Simulation summary

HSE12s+SOC predicts that CrMo2Si [Ama2] has an atomic volume of 13 Å3/atom.
MACE-MPA-0 (machine-learned potential) gives V₈N [#225] an atomic volume of 13 Å3/atom.
r²SCAN predicts that D022 TaAl3 [I4/mmm] (+2% biaxial strain in the (001) plane) has an atomic volume of 16 Å3/atom. Measurements on unstrained TaAl3 (I4/mmm) find a volume of 15.75 Å³/atom (293 K, diffraction).
PBEsol gives Ti3Mo2Rh [P4/mmm] an atomic volume of 15 Å3/atom.
MACE-MPA-0 (machine-learned potential) gives SrH₂CdO₂Cl₂ [#156] an atomic volume of 18 Å3/atom.
HSE06+D3 gives Mg₂Al₂S₃Te₂ [#164] an atomic volume of 24 Å3/atom.
PBEsol predicts that CaInLaGa [#216] has an atomic volume of 27 Å3/atom.
HSE06 predicts that ordered Cd₀.₇₅Hg₀.₂₅S₀.₂₅Se₀.₇₅ [#38] has an atomic volume of 28 Å3/atom.
r2SCAN+D3(BJ) gives magnesium thioaluminate (MgAl₂S₄) [#111] an atomic volume of 21 Å3/atom. Measurements on MgAl2S4 (Pnma) find a volume of 19.10 Å³/atom (diffraction).
PET-MAD-S 1.6 (machine-learned potential) gives SnGe6Si [P3m1] an atomic volume of 24 Å3/atom.
PBEsol predicts that Y2ZnAl [Amm2] has an atomic volume of 23 Å3/atom.
SevenNet-l3i5 (machine-learned potential) predicts that strontium gallate (SrGa₂O₄) [#227] has an atomic volume of 13 Å3/atom. When SrGa2O4 (P21/c) is measured, the volume is 14.42 Å³/atom (diffraction).
PET-MAD-S 1.6 (machine-learned potential) gives Ga₂InN₂As [#156] an atomic volume of 16 Å3/atom.
PBEsol gives Bi₂GeO₅ [#36] (under biaxial strain of +1.5% in the (100) plane) an atomic volume of 15 Å3/atom. When unstrained Bi2GeO5 (Cmc21) is measured, the volume is 14.46 Å³/atom (diffraction).
PET-OMat-S+D3(BJ) (machine-learned potential) predicts that K₂ZnSiTe₄ [#121] has an atomic volume of 31 Å3/atom.
MACE-MPA-0 (machine-learned potential) gives ordered Ba₂As₀.₅P₀.₅ [#123] an atomic volume of 39 Å3/atom.
r²SCAN gives ordered Mg₀.₅Cd₀.₅S [#160] (under biaxial strain of +1.5% in the (0001) plane) an atomic volume of 24 Å3/atom.
r2SCAN+D3(BJ) predicts that VS2 [R-3m] (-1.6% biaxial strain in the (0001) plane) has an atomic volume of 17 Å3/atom.
HSE06 gives NbVRu [#8] an atomic volume of 15 Å3/atom.
r²SCAN predicts that Ti₂MoRu [#225] has an atomic volume of 15 Å3/atom.
PBEsol gives KGdPo₂ [#194] an atomic volume of 37 Å3/atom.
r²SCAN gives TaNb₂Al [#123] an atomic volume of 17 Å3/atom.
B3LYP+SOC predicts that ZnIn₂SiP₄ [#121] has an atomic volume of 23 Å3/atom.
r2SCAN-L gives Ga₄PN₂Sb [#115] an atomic volume of 17 Å3/atom.
PBEsol predicts that ScCuSi [#63] has an atomic volume of 15 Å3/atom.
optB88-vdW predicts that Hg₃Al₃S₃I₂Br [#157] has an atomic volume of 29 Å3/atom.
AM05 gives Sc₂SbTe [#166] an atomic volume of 25 Å3/atom.
PBEsol gives ordered Cs₀.₅Rb₀.₅LiS [#99] an atomic volume of 24 Å3/atom.
r²SCAN predicts that TaWN [#129] has an atomic volume of 12 Å3/atom.
r2SCAN-L gives Nb₃In [#123] an atomic volume of 19 Å3/atom. As measured, Nb3In (Pm-3n) has a volume of 18.64 Å³/atom (diffraction).
PBEsol gives ZrRuPdGa [#216] an atomic volume of 16 Å3/atom.
HISS predicts that ZrCo₃B [#221] has an atomic volume of 11 Å3/atom.